Calculations on W2Mo2Se5Te3 (P3m1) with rev-vdW-DF2 yield a unit cell dimension a of 3.388 Å, a lattice parameter c of 26.90 Å, a ρ_calc of 8.305 g/cc, a mean NN distance of 2.596 Å, a shortest Te nearest-neighbour distance of 2.716 Å and a maximum first-shell Te–neighbour separation r_max of 2.721 Å.
Calculations on Pd6GeBi (R-3m) ((0001) biaxial strain, ε = -1.5%) with r2SCAN meta-GGA yield a unit cell dimension a of 4.441 Å, a lattice parameter c of 22.45 Å, a ρ_calc of 11.95 g/cc, a mean NN distance of 2.636 Å, a shortest Bi nearest-neighbour distance of 2.826 Å and a maximum first-shell Bi–neighbour separation r_max of 3.129 Å.
Calculations on AgCuIn (I4mm) (+0.5% uniaxial strain along [001]) with r2SCAN meta-GGA yield a unit cell dimension a of 3.272 Å, a lattice parameter c of 9.459 Å, a ρ_calc of 9.389 g/cc, a mean NN distance of 2.730 Å, a shortest In nearest-neighbour distance of 2.772 Å and a maximum first-shell In–neighbour separation r_max of 3.272 Å.
With DFT (PBEsol), we obtain for stannite-type copper zinc germanium sulfide a unit cell dimension a of 5.257 Å, a lattice parameter c of 10.54 Å, a ρ_calc of 4.486 g/cc and a mean NN distance of 2.268 Å. In experiments on it, a = 5.342, c = 10.513 Å (stannite, 300 K) and the density is 4.354 g/cm³ (stannite, 300 K, X-ray).
With DFT (PBEsol), we obtain for NaCl-type terbium monoselenide a unit cell dimension a of 5.740 Å, a ρ_calc of 8.357 g/cc and a mean NN distance of 2.870 Å. In experiments on it, a = 5.741 Å (NaCl type).
Calculations on C14 ZrMn2 (+1.5% [11-20] uniaxial strain) with DFT (PBEsol) yield a unit cell dimension a of 4.841 Å, a lattice parameter c of 8.075 Å, a ρ_calc of 8.054 g/cc, a mean NN distance of 2.538 Å, a shortest Mn nearest-neighbour distance of 2.376 Å and a maximum first-shell Mn–neighbour separation r_max of 2.506 Å. In the lab, unstrained ZrMn2 (P63/mmc) shows a = 5.039, c = 8.25 Å (powder, X-ray diffraction).
Calculations on CoNi7Si4 (P-3m1) (under 5 GPa pressure) with DFT (PBE) yield a unit cell dimension a of 3.877 Å, a lattice parameter c of 9.876 Å, a ρ_calc of 7.520 g/cc, a mean NN distance of 2.316 Å and a Co-site bond length averaged over the 14 nearest neighbours of 2.539 Å.
With DFT (PBE), we obtain for tetragonal Tl-2201 a unit cell dimension a of 3.904 Å, a lattice parameter c of 23.80 Å, a ρ_calc of 7.719 g/cc, a mean NN distance of 2.144 Å, a shortest O nearest-neighbour distance of 1.952 Å and a maximum first-shell O–neighbour separation r_max of 2.072 Å. Measurements on it find a = 3.858, c = 23.206 Å (tetragonal Tl-2201, single crystal, as-grown, non-superconducting, single-crystal X-ray diffraction) and a density of 8.06 g/cm³.
Calculations on Nd2V2O7 (Fd-3m) with DFT (PBEsol) yield a unit cell dimension a of 10.10 Å, a ρ_calc of 6.469 g/cc, a mean NN distance of 2.003 Å, a shortest Nd nearest-neighbour distance of 2.188 Å and a maximum first-shell Nd–neighbour separation r_max of 2.188 Å.
Calculations on Li2FeCoO4 (R-3m) with DFT (PBEsol) yield a unit cell dimension a of 2.808 Å, a lattice parameter c of 27.81 Å and a shortest Co nearest-neighbor distance of 1.906 Å.
With DFT (PBE), we obtain for Pr3CoGe3 (C2/m) a unit cell dimension a of 11.22 Å, a lattice parameter b of 4.354 Å, a lattice parameter c of 14.30 Å and a β angle of the conventional unit cell of 111.1 °.
With PBE+D3(BJ), we obtain for iron(II) sulfide (FeS) (P4/nmm) ((001) biaxial strain, ε = +1.6%) a unit cell dimension a of 3.636 Å, a lattice parameter c of 4.764 Å, a ρ_calc of 4.636 g/cc, a mean NN distance of 2.175 Å, a shortest S nearest-neighbour distance of 2.175 Å and a maximum first-shell S–neighbour separation r_max of 2.175 Å. When unstrained FeS (P4/nmm) is measured, a = 3.68, c = 5.031 Å (298 K, diffraction). When unstrained FeS (mackinawite, P4/nmm) is measured, the density is 4.3 g/cm³ (natural mineral, minor Ni, calculated from X-ray cell).
With PBE+U, we obtain for Li2Mn3SbO8 (P31c) a unit cell dimension a of 6.013 Å and a lattice parameter c of 9.787 Å.
Calculations on a sheet of tungsten ditelluride (WTe2) with DFT (PBE) yield a unit cell dimension a of 3.559 Å, a mean NN distance of 2.743 Å, a height difference Δz between the highest and lowest atoms of 3.636 Å, a shortest W nearest-neighbour distance of 2.743 Å and a maximum first-shell W–neighbour separation r_max of 2.743 Å.
With DFT (PBEsol), we obtain for VNbO4 (P2_1/c) a unit cell dimension a of 5.527 Å, a lattice parameter b of 4.702 Å, a lattice parameter c of 5.538 Å, a ρ_calc of 5.330 g/cc, a mean NN distance of 1.974 Å and a β angle of the conventional unit cell of 115.9 °.
Calculations on fluorite-type CoSi2 (Fm-3m) with DFT (PBE) yield a unit cell dimension a of 5.358 Å, a ρ_calc of 4.971 g/cc and a mean NN distance of 2.320 Å. Experimentally, it has a = 5.356 Å (CaF2 structure, 298 K) and a density of 4.9 g/cm³ (cubic, 298 K).
With r2SCAN meta-GGA, we obtain for α-magnesium sulfate ((001) biaxial strain, ε = -1%) a unit cell dimension a of 5.120 Å, a lattice parameter b of 7.796 Å, a lattice parameter c of 6.475 Å, a ρ_calc of 3.093 g/cc, a mean NN distance of 1.555 Å and a shortest Mg nearest-neighbour distance of 1.995 Å. Experimentally, MgSO4 (Cmcm) has a = 5.175, b = 7.876, c = 6.495 Å (300 K, diffraction, on the paper's own axes). Experimentally, unstrained MgSO4 (Cmcm) has a density of 2.93 g/cm³.
With DFT (PBEsol), we obtain for ScHfMo2Ga2 (Amm2) (+3% [010] uniaxial strain) a unit cell dimension a of 8.610 Å, a lattice parameter b of 5.388 Å, a lattice parameter c of 8.976 Å, a ρ_calc of 8.850 g/cc, a mean NN distance of 2.716 Å and a shortest Mo nearest-neighbour distance of 2.539 Å.
Calculations on Sr2PtPd3As4 (Cm) ((001) biaxial strain, ε = -2.4%) with DFT (PBE) yield a unit cell dimension a of 10.90 Å, a lattice parameter b of 4.368 Å, a lattice parameter c of 9.213 Å, a ρ_calc of 8.135 g/cc, a mean NN distance of 2.654 Å and a shortest Pt nearest-neighbour distance of 2.491 Å.
With DFT (PBE), we obtain for ordered Sn0.125Ge0.125Si0.75 (P3m1) a unit cell dimension a of 3.971 Å, a lattice parameter c of 13.18 Å, a ρ_calc of 3.321 g/cc and a mean NN distance of 2.409 Å.
With DFT (PBEsol), we obtain for γ-Si3N4 (Fd-3m) a unit cell dimension a of 7.745 Å, a ρ_calc of 4.011 g/cc and a mean NN distance of 1.806 Å. Measurements on Si3N4 (Fd-3m) find a = 7.738 Å (spinel-type high-pressure modification) and a density of 4.03 g/cm³ (γ, spinel).
Calculations on Hf3Ru3BiAsP (P-6) (under 5 GPa pressure) with DFT (PBEsol) yield a unit cell dimension a of 6.612 Å, a lattice parameter c of 3.860 Å, a ρ_calc of 13.11 g/cc, a mean NN distance of 2.529 Å, a shortest P nearest-neighbour distance of 2.405 Å and a maximum first-shell P–neighbour separation r_max of 2.640 Å.
With DFT (PBE), we obtain for Lu2FeB4 (Ibam) a unit cell dimension a of 7.702 Å, a lattice parameter b of 10.20 Å and a lattice parameter c of 5.018 Å.
Calculations on fcc nickel ((111) biaxial strain, ε = +1.5%) with DFT (PBEsol) yield a unit cell dimension a of 3.486 Å, a ρ_calc of 9.210 g/cc, a mean NN distance of 2.445 Å, a shortest Ni nearest-neighbour distance of 2.445 Å, a maximum first-shell Ni–neighbour separation r_max of 2.484 Å and a relative change in the (111) interplanar spacing of -0.923 %. As measured, unstrained Ni (fcc, Fm-3m) has a = 3.524 Å and a density of 8.9 g/cm³ (298 K).